With DFT (PBE), we obtain for rhombohedral CdSnO3(11-20) (5.5-Å-thick slab) an electron affinity χ of 5.2 eV. Calculations on a sheet of FeOCl-type ZrNI (2-layer) with PBE+D3(BJ) yield an electron affinity χ of 4.5 eV. With DFT (r2SCAN), we obtain for CdZn4Se5 [Cm] a unit cell dimension a of 7.036 Å, a b lattice parameter of 4.062 Å and a unit-cell parameter c of 16.87 Å. With DFT (PBEsol), we obtain for Rb4Au7Sn2 [#166] an average volume per atom of 30 Å³ per atom. In experiments on Rb4Au7Sn2 (R-3m), the volume is 29.88 Å³/atom (diffraction). Calculations on a sheet of MgSbSe3 [R-3] (1 layer) with hybrid DFT (HSE06) yield a valence band maximum below the vacuum level of 6.5 eV. Calculations on AlInGa2Zn2O8 [#12] with PBE+U (remark: doubtful) yield a harmonic average of the effective mass of holes over crystal directions of 2.174 m_0. Calculations on a sheet of 4H-SnS2 (4-layer) with PBE+D3(BJ) yield an average nearest-neighbor distance of 2.583 Å, a thickness excluding van der Waals radii of 20.50 Å and an average layer-to-layer distance of 5.846 Å. With DFT (PBEsol), we obtain for BeTiNi2 [#123] a ΔE_f of -0.4 eV atom⁻¹. Calculations on a substitutional phosphorus impurity at the germanium site in Sn3SiGe4 [#215] (12.5% P doping) with DFT (LDA) yield an electronic DOS in a window of about ±0.4 eV centered on the Fermi energy of 0.174 states/eV per atom. With DFT (LDA), we obtain for a sheet of Bi4Sb2Te9 [#12] (2-layer) an electron affinity χ of 4.7 eV. Calculations on MoSTe [#164] with vdW-DF-cx yield a calculated band gap of 0.0 eV. With GFN1-xTB (tight binding), we obtain for Bi3Te2Se [#156] a Voigt–Reuss–Hill shear modulus of 22.77 GPa, a Young's modulus E in the Hill approximation of 61.88 GPa, a C11 of 110.6 GPa, a C12 of 42.63 GPa, a C13 of 65.39 GPa and a C33 of 88.28 GPa. Calculations on ilmenite NiTiO3 [#148] with DFT (PBEsol) yield a calculated band gap of 0.8 eV. Calculations on W6C5(110) [#12] (8.7-Å-thick slab) with r²SCAN+rVV10 (remark: doubtful: it includes the strain energy of another functional's geometry) yield a surface formation energy of 2.6 J m⁻². With DFT (PBEsol), we obtain for a substitutional antimony impurity at the tin site (site 4 of 5) in SiSn [#160] (5% Sb doping) an electronic DOS in a window of about ±0.4 eV centered on the Fermi energy of 0.140 states/eV per atom. Calculations on a sheet of BiSbTe3 with SCAN yield a valence band maximum below the vacuum level of 5.4 eV.